Calculated properties

Hf2TiS4Se2 (Cm) by r2SCAN+D3(BJ) → cell volume per atom 22.3 Å³ per atom
InAlSe2 (C2/c) by PET-OMAD-S (machine-learned potential) → cell volume per atom 25.1 Å³ per atom
Sr2CdTeO6 (Fm-3m) by MACE-MPA-0 (machine-learned potential) → cell volume per atom 14.5 Å³ per atom
Mg4TaNbN6 (Cm), at 7.5 GPa by SCAN+rVV10 → cell volume per atom 11.6 Å³ per atom
Cs2SnI3Br (I4mm) by LDA → cell volume per atom 47.2 Å³ per atom
Hf3TaO (Pm-3m) by PBEsol → cell volume per atom 17.0 Å³ per atom
Ti3SiC (Pm-3m) by rSCAN → cell volume per atom 13.9 Å³ per atom
MgZr2Rh (P4mm) by MS-B86bl → cell volume per atom 19.8 Å³ per atom
ScNbSe4 (P2/c) by PBEsol → cell volume per atom 23.0 Å³ per atom
Fe5As (Cmmm) by r2SCAN (remark: doubtful: it relaxed to a cell whose proportions differ from the given one's by over 8%) → cell volume per atom 12.3 Å³ per atom
Si3GeS6Se2 (P1) by r2SCAN+D3(BJ) → cell volume per atom 25.7 Å³ per atom
HgO2 (mercuric peroxide) (Pa-3) by r2SCAN+D4 → cell volume per atom 13.6 Å³ per atom; vs experiment: HgO2 (Pbca): volume 14.62 Å³/atom (diffraction)
La2YAlN (P4/mmm) by PBEsol → cell volume per atom 24.1 Å³ per atom
In3Al3P5Bi (Cm) by PET-OMAD-S+D3(BJ) (machine-learned potential) → cell volume per atom 23.7 Å³ per atom
ZrNb3C2P2 (P3m1) by PET-MAD-S 1.6 (machine-learned potential) → cell volume per atom 14.1 Å³ per atom
CuPt-ordered Ga2SbAs (R3m), 1 + 1 superlattice by AM05 → cell volume per atom 25.8 Å³ per atom
CuInGeS4 (I-4), +3% biaxial strain in the (100) plane by r2SCAN → cell volume per atom 23.0 Å³ per atom
SrCa2Ga (P4/mmm) by LDA → cell volume per atom 32.4 Å³ per atom
WMo2Ni (I4/mmm) by PBEsol → cell volume per atom 14.3 Å³ per atom
MnCo2Ga3 (P4/mmm), (110) plane strained biaxially by -3.6% by r2SCAN+rVV10 → cell volume per atom 11.6 Å³ per atom
Mg2LaYPd2Si4 (C222) by WC → cell volume per atom 18.4 Å³ per atom
PNO2Br6 (C2/m) by r2SCAN+D3(BJ) → cell volume per atom 25.2 Å³ per atom
MgK2ZnF6 (Fm-3m) by B3LYP → cell volume per atom 13.4 Å³ per atom
Ag4AuSn (C2), -1.2% [001] uniaxial strain by LDA → cell volume per atom 17.2 Å³ per atom